PET-OMat-S (machine-learned potential) predicts that Cd2SSe [P-4m2] ((001) biaxial strain, ε = +3%) has an atomic volume of 28 Å³ per atom. GGA-PBE gives Zr3Hf2N5 [R-3m] ((0001) biaxial strain, ε = -3%) an atomic volume of 12 Å³ per atom. GFN1-xTB (tight binding) gives SnSi7 [R3] ((11-20) biaxial strain, ε = -1.5%) an atomic volume of 20 Å³ per atom. WC gives Mg2CdZnO4 [P4/mmm] (-1.5% biaxial strain in the (100) plane) an atomic volume of 10 Å³ per atom. GFN1-xTB (tight binding) predicts that α-Ga2O3 [R-3c] (+0.8% biaxial strain in the (0001) plane) has an atomic volume of 11 Å³ per atom. When unstrained Ga2O3 (C2/m) is measured, the volume is 10.44 Å³/atom (273 K, diffraction). PET-OMat-S (machine-learned potential) predicts that PtZrGe [F-43m] has an atomic volume of 20 Å³ per atom. When PtZrGe (Pnma) is measured, the volume is 16.91 Å³/atom (295 K, diffraction). PBE+D3(BJ) predicts that Mo2SSe2Te [P3m1] has an atomic volume of 20 Å³ per atom. PET-OMat-S (machine-learned potential) predicts that CoPtPdNi [Pm] (-1% biaxial strain in the (001) plane) has an atomic volume of 13 Å³ per atom. GGA-PBEsol gives tetragonal perovskite barium titanate ((100) biaxial strain, ε = +2.4%) an atomic volume of 13 Å³ per atom. Experiment gives unstrained BaTiO3 (P4mm) a volume of 12.85 Å³/atom (diffraction). GGA-PBE gives Zn3HgS3Se [P3m1] an atomic volume of 23 Å³ per atom. r²SCAN predicts that TiSn2Ba3O9 [P4/mmm] ((100) biaxial strain, ε = +0.8%) has an atomic volume of 14 Å³ per atom. MACE-MPA-0+D3(BJ) (machine-learned potential) predicts that SnTiPb2O6 [P4/mmm] has an atomic volume of 13 Å³ per atom. GGA-PBEsol predicts that InGaAlP3 [Imm2] (+2% biaxial strain in the (001) plane) has an atomic volume of 22 Å³ per atom. GGA-PBEsol predicts that HgSrF3 [R3c] has an atomic volume of 19 Å³ per atom. PET-MAD-S 1.6 (machine-learned potential) predicts that TiPtSi [Pnma] (-4.5% biaxial strain in the (001) plane) has an atomic volume of 14 Å³ per atom. SevenNet-l3i5 (machine-learned potential) predicts that Co7Fe [P-6m2] has an atomic volume of 11 Å³ per atom. GGA-PBEsol gives NbMo5 [Cmmm] (+1% biaxial strain in the (001) plane) an atomic volume of 16 Å³ per atom. PET-MAD-S 1.6 (machine-learned potential) gives ilmenite CdSnO3 [R-3] an atomic volume of 13 Å³ per atom. PBE+U predicts that Rh6RuEu4Si6 [Im-3m] has an atomic volume of 18 Å³ per atom. GGA-PBEsol predicts that SrTiO3 (strontium titanate) [P4mm] has an atomic volume of 12 Å³ per atom. As measured, SrTiO3 (Pm-3m) has a volume of 11.85 Å³/atom (diffraction). r²SCAN gives Pb3Sn3Si2 [Pmm2] (0.5 GPa) an atomic volume of 33 Å³ per atom. GGA-PBEsol predicts that monoclinic Cu2GeS3 [Cc] (+1% biaxial strain in the (001) plane) has an atomic volume of 18 Å³ per atom. PET-OMat-S (machine-learned potential) gives Ti2GeSi3 [C2] an atomic volume of 15 Å³ per atom. GGA-PBEsol gives SnIn3Cu4 [Pmm2] (uniaxial strain ε = -1% along [100]) an atomic volume of 18 Å³ per atom.